We ran r2SCAN meta-GGA on La$_{\mathrm{K}}$ in K$_{2}$HfTaO$_{6}$ (Fm$\bar{3}$m, #225) (1 in 8) and found that its cell length a is 8.125 angstrom, its average bond length at the dopant site (12 nearest neighbors) is 2.746 angstrom and its lattice volume change on a per-atom basis is -0.604 %.
We ran DFT-LDA on As substituting for S (next to 3 Mo) in MoTaS4 (P-6m2) (1 in 16) and found that its electronic density of states near the Fermi level (within about 0.4 eV) is 0.507 states/eV per atom.
When neutral Li$_{\mathrm{i}}$ in HgGa$_{2}$S$_{2}$Se$_{2}$ (C2, #5) (35-atom cell, from the pure elements) is calculated with r2SCAN meta-GGA, the formation enthalpy is -1.0 eV.
We ran r2SCAN meta-GGA on neutral La$_{\mathrm{Al}}$ in La$_{2}$AlSi$_{2}$ (P4/mbm, #127) (30-atom cell) and found that its mean outward relaxation of the nearest neighbours around the defect is 0.112 angstrom and its maximum host-atom displacement is 0.151 angstrom.
We ran DFT (PBEsol) on YbVO$_{3}$ (Pnma, #62) and found that its computed band gap E$_{g}$ is 0.0 eV.
We ran HSE06 hybrid DFT on Zr$_{5}$TiC$_{6}$ (C2/m, #12) and found that its computed band gap E$_{g}$ is 0.0 eV.
We ran TM on the (100) face of Zr$_{3}$N$_{2}$ (Immm, #71) (9.8 Å film) and found that its work function Φ is 3.1 eV.
When Li$_{\mathrm{Pd}}$ in L12 TiPd$_{3}$ (1 in 24) is calculated with HSE06 hybrid DFT, the electronic density of states near the Fermi level (within about 0.4 eV) is 0.659 states/eV per atom.
When the (100) face of Mg$_{2}$HgZnS$_{4}$ (I$\bar{4}$2m, #121) (8.5 Å film) is calculated with r2SCAN+D3(BJ)-ATM+SOC (remark: doubtful: it includes the strain energy of another functional's geometry), the specific surface energy is 1.2 J m-2.
When the (100) face of Al$_{5}$PSb$_{4}$ (I$\bar{4}$, #82) (14.2 Å film) is calculated with DFT (PBEsol), the specific surface energy is 1.0 J m-2.
When a 2D form of WMo$_{4}$S$_{5}$Se$_{5}$ (Cm, #8) (2 layers) is calculated with r2SCAN+D3(BJ), the energy of cleavage is 0.5 J m-2.
We ran GAM on neutral Ca$_{\mathrm{Mg}}$ (12-fold site) in CaMg$_{6}$Cu$_{6}$ (P6/mmm, #191) (39-atom cell) and found that its electronic density of states near the Fermi level (within about 0.4 eV) is 0.431 states/eV per atom.
When the (110) surface of Pb2Sn2SSe3 (P4mm) (11.9 Å film) is calculated with HSE06 hybrid DFT, the computed band gap E$_{g}$ is 1.1 eV.
When Sc$_{5}$SeS$_{5}$ (P$\bar{1}$, #2) is calculated with r2SCAN+SOC (remark: doubtful: it includes the strain energy of another functional's geometry), the formation enthalpy is -2.2 eV atom⁻¹.
When As substituting for Ge (next to 2 Ge and 2 Sn) in SnGe (Cm) (1 in 18) is calculated with PET-OMAD-S (machine-learned potential), the substitution energy E$_{sub}$ is 0.1 eV.
We ran PBEsol+D3(BJ) on K$_{2}$MgH$_{4}$ (I4/mmm, #139) and found that its atomic volume is 15 Å³/atom. When it is measured, the volume is 15.82 Å³/atom (diffraction).